{"formula": "tetragonal SrRu2As2", "sg": "I4/mmm, No. 139", "xc": "PBEsol", "average volume per atom [Å³/atom]": 19.1}
{"formula": "CaMg2N2", "sg": "P-3m1", "xc": "PBE", "lowest zone-center optical phonon frequency (negative if imaginary) [cm^-1]": 178.2}
{"formula": "rhombohedral CoNiO2", "sg": "R-3m, No. 166", "case": "under biaxial strain of -3.6% in the (0001) plane", "xc": "PBE", "a-axis length [angstrom]": 2.807, "c lattice constant [angstrom]": 15.74, "ρ_calc [g/cc]": 6.936, "mean nearest-neighbour distance [angstrom]": 2.077, "distance from cobalt to the closest atom in its first coordination shell [angstrom]": 2.101, "maximum distance from Co to its first-shell neighbors [angstrom]": 2.101}
{"formula": "tetragonal IrRhAl2", "sg": "P4/mmm, No. 123", "xc": "PBE", "mean density of states in a window of roughly ±0.2 eV centred on EF [states/eV per atom]": 0.311, "average Fermi velocity [10⁵ m/s]": 4.412, "polarization-averaged intraband plasma energy [eV]": 4.553, "intraband plasma frequency ωp (E ∥ ab) [eV]": 4.564, "ωp ∥ c [eV]": 4.531, "direction-averaged resistivity scaling figure of merit (ρ0λ) [10⁻¹⁶ Ω m²]": 17.70}
{"formula": "tetragonal MnGaGe", "sg": "P4/nmm, No. 129", "case": "under biaxial strain of -1% in the (100) plane", "xc": "PBE", "net magnetic moment μ [μB per atom]": 0.59, "experiment": "unstrained MnGaGe (Cu2Sb type, P4/nmm): saturation moment per atom 0.553 μB"}
{"formula": "B1 RbCl", "xc": "PBE+D4", "E_f [eV/atom]": -2.08, "experiment": "formation enthalpy -430.5 kJ/mol (298 K, thermochemical table)"}
{"formula": "trigonal YF3", "sg": "P-3m1, No. 164", "case": "pressurized to 12 GPa", "xc": "HSE06@PBE", "theoretical lowest direct bandgap [eV]": 10.22}
{"formula": "monoclinic Sc4InN5", "sg": "C2/m, No. 12", "xc": "SevenNet-l3i5 (machine-learned potential)", "B0 [GPa]": 190}
{"formula": "monoclinic ScAlO3", "sg": "Cm, No. 8", "xc": "PBEsol", "conduction-band effective mass [m_0]": 1.88}
{"formula": "cubic LuIn3", "sg": "Pm-3m, No. 221", "xc": "r²SCAN", "ρ_calc [g/cc]": 9.068, "mean nearest-neighbour distance [angstrom]": 3.228, "a-axis length [angstrom]": 4.565, "average distance from the Lu site to its 12 nearest neighbors [angstrom]": 3.228, "experiment": "a = 4.553 Å (diffraction)"}
{"formula": "Pb4SnSe5", "sg": "I4/mmm", "case": "+2% biaxial strain in the (001) plane", "xc": "RPBE", "average volume per atom [Å³/atom]": 32.6}
{"formula": "orthorhombic BaScO2I", "sg": "Cmcm, No. 63", "xc": "PBEsol", "ρ_calc [g/cc]": 4.832, "mean nearest-neighbour distance [angstrom]": 2.450, "a-axis length [angstrom]": 6.043, "length of lattice vector b [angstrom]": 13.73, "c lattice constant [angstrom]": 5.654, "average distance from the Sc site to its 4 nearest neighbors [angstrom]": 2.022}
{"formula": "Cs3As", "sg": "Fm-3m", "xc": "r²SCAN", "theoretical VBM–CBM gap [eV]": 1.25}
{"formula": "tetragonal Sn3Si7", "sg": "I-4m2, No. 119", "case": "uniaxial strain ε = -1.5% along [001]", "xc": "r²SCAN", "average volume per atom [Å³/atom]": 23.8}
{"formula": "beta-SnSe", "case": "under biaxial strain of +2% in the (010) plane", "xc": "GW (G0W0 from PBE)", "theoretical VBM–CBM gap [eV]": 0.69, "experiment": "unstrained SnSe (Pnma): band gap 0.9 eV (approximate)"}
{"formula": "trigonal InGaP2", "sg": "P3m1, No. 156", "xc": "GFN1-xTB (tight binding)", "lowest zone-center optical phonon frequency (negative if imaginary) [cm^-1]": 40.66}